DFT results

crystal & space group & system & theory & result & experimental value \\
\hline
Ca3 Cr1 O3 Sb1 & P63/m, #176 & - & r2SCAN+rVV10 & calculated minimum direct band gap 1.65 eV & - \\
Cl1 O3 Sc1 Sr2 & P4/nmm, #129 & - & HSE & calculated minimum direct band gap 5.86 eV & - \\
Na1 O8 V4 & P21/c, #14 & - & r2SCAN+U & calculated minimum direct band gap 0.73 eV & - \\
Bi2 Eu1 Mg2 & P-3m1, #164 & - & r²SCAN & calculated minimum direct band gap 0.45 eV & band gap 0.3 eV (powder, thermal gap from Arrhenius fit of intrinsic resistivity) \\
Cl5 In4 K1 & Immm, #71 & - & HSE & calculated minimum direct band gap 2.26 eV & - \\
Ge1 O5 Sr1 Ti1 & C2/c, #15 & - & HSE & calculated minimum direct band gap 4.54 eV & - \\
Cu3 La2 O8 Y1 & P4/mmm, #123 & - & r²SCAN & calculated minimum direct band gap 0.72 eV & - \\
Cl7 Pb2 Y1 & Cmc21, #36 & - & HSE & calculated minimum direct band gap 4.81 eV & - \\
β-CuN3 & - & - & r2SCAN+rVV10 & calculated minimum direct band gap 2.01 eV & CuN3 (I41/a): band gap 4.17 eV \\
Ca2YRuO6 & P1 & - & r²SCAN & calculated minimum direct band gap 1.48 eV & - \\
Ag1 F2 & I4/mcm, #140 & - & r²SCAN & calculated minimum direct band gap 0.27 eV & Ag1 F2 (alpha-Ag1 F2, Pbca): band gap 2.2 eV (ceramic, spectroscopic ellipsometry) \\
K2SnBr6 & P21 & - & HSE & calculated minimum direct band gap 2.84 eV & - \\
Ir1 S1 Sb1 & Pca21, #29 & - & HSE & calculated minimum direct band gap 2.34 eV & - \\
Cl2 Cs1 O4 Sb3 & P1, #1 & - & r2SCANh & calculated minimum direct band gap 4.85 eV; theoretical density 3.77 g/cm^3; decomposition energy ΔEd (compound minus competing phases) 42 meV per atom & - \\
Au1 Cs2 Cu1 S2 & C2/m, #12 & - & r2SCAN+rVV10 & calculated minimum direct band gap 2.13 eV & - \\
Ba1 Gd1 H6 Rb1 & P-3, #147 & - & r²SCAN & calculated minimum direct band gap 1.72 eV & - \\
Cs2 Ge1 Si1 & C2, #5 & - & HSE & calculated minimum direct band gap 1.96 eV & - \\
LiZrAsS & P3m1 & - & HSE & calculated minimum direct band gap 1.42 eV; theoretical density 4.04 g/cm^3 & - \\
Mn1 O5 W1 & P-1, #2 & - & r2SCAN+rVV10 & calculated minimum direct band gap 1.91 eV & - \\
Ag2HgSiTe4 & I-42m & - & HSE & calculated minimum direct band gap 0.68 eV & - \\
H5 Li1 O6 Te1 & P1, #1 & non-spin-polarized & r2SCAN+rVV10 & calculated minimum direct band gap 3.97 eV & - \\
Cs1 O4 Pb1 V1 & Pnma, #62 & - & r²SCAN & calculated minimum direct band gap 3.68 eV & - \\
Cs1 Cu3 Se2 & P-3m1, #164 & - & GGA-PBE & calculated minimum direct band gap 1.66 eV & - \\
Cs2 Pt1 & P63/mmc, #194 & - & HSE & calculated minimum direct band gap 2.60 eV & - \\
As1 Na1 Se1 Zr1 & R3m, #160 & - & HSE & calculated minimum direct band gap 1.57 eV; theoretical density 4.79 g/cm^3; decomposition energy ΔEd (compound minus competing phases) 67 meV per atom & - \\
LuOBr & R-3m & - & HSE & calculated minimum direct band gap 5.17 eV & - \\
TlBe2(BO3)F2 & R32 & - & HSE & calculated minimum direct band gap 6.40 eV & - \\
K3CuC4 & R-3m & - & HSE & calculated minimum direct band gap 4.14 eV & - \\
Lu2 S3 & Pnma, #62 & - & HSE & calculated minimum direct band gap 1.42 eV & - \\
As1 Na7 Te2 & I4/mmm, #139 & - & HSE & calculated minimum direct band gap 1.31 eV & - \\
Fe1 Na1 O6 Rh1 Sr1 & R3, #146 & - & r2SCAN+U & calculated minimum direct band gap 0.44 eV & - \\
Be1 Li2 O4 Si1 & I-4, #82 & - & HSE & calculated minimum direct band gap 8.49 eV & - \\